r2SCAN+rVV10 predicts that La3Bi2Te [#71] has a permittivity at 633 nm (ε1) of 10 and a permittivity at 633 nm (ε2) of 8.6.
r²SCAN predicts that K4AuBi [C2/c] has a nearest neighbours (Au–Au) of 3.27 Å, a nearest neighbours (K–Au) of 3.35 Å and a nearest neighbours (K–Bi) of 3.57 Å.
r²SCAN gives CaLa3Ir8 [R3m] a field gradient Vzz (Ca) of -0.07 ×10²¹ V/m², a field gradient's asymmetry (Ca) of 0.00, a quadrupole coupling size (Ca) of 0.071 MHz and a highest NQR line (Ca) of 0.015 MHz.
GW (G0W0@r2SCAN) predicts that MgCrO4 [#63] has a calculated band gap of 4.80 eV.
r²SCAN gives Hf4SnC2Te [#187] an electrons per atom (filled shells, Hf 5d) of 3.0, an electrons per atom (filled shells, Sn 5s) of 1.4, a band centre from the Fermi level (filled shells, Sn 5s) of -7.74 eV, an electrons per atom (filled shells, Sn 5p) of 2.8, a band centre from the Fermi level (filled shells, Sn 5p) of -3.11 eV and an electrons per atom (filled shells, C 2p) of 3.3.
r²SCAN predicts that YAg3Se3 [#148] has a shear modulus of 22.2 GPa, a Young's modulus of 57.5 GPa, a Poisson ratio of 0.29, a density of 6.47 g/cm³, a hydrostatic bulk modulus of 46.2 GPa and a universal anisotropy index of 0.44.
r²SCAN predicts that SrLa2Ag2Al7 [#166] has a bulk modulus of 72 GPa.
r²SCAN gives SrCuIn5 [#123] a volume of 24.9 Å³/atom.
HSE predicts that CdI2 [#164] has a calculated band gap of 3.19 eV. When CdI2 (4-layer polytype, P-3m1) is measured, the band gap is 3.1 eV (film, 150 nm, 295 K, optical absorption).
r2SCAN+rVV10 predicts that NaCaB5O6(OH)6·5H2O [P-1] has a gap slope with pressure of 115 meV/GPa, a calculated gap slope with log volume of -4.96 eV, a calculated least direct gap slope with log volume of -5.42 eV and a hydrostatic bulk modulus of 43.0 GPa.
r²SCAN gives Fe3PdAl4 [#10] a mean Bader charge (Fe) of -1.29 e, a mean Bader charge (Pd) of -2.15 e and a mean Bader charge (Al) of 1.51 e.
r2SCAN+rVV10 gives C6H6KLiO7 [#2] an electrons per atom (filled shells, O 2p) of 4.8 and a band centre from the valence band top (filled shells, O 2p) of -2.98 eV.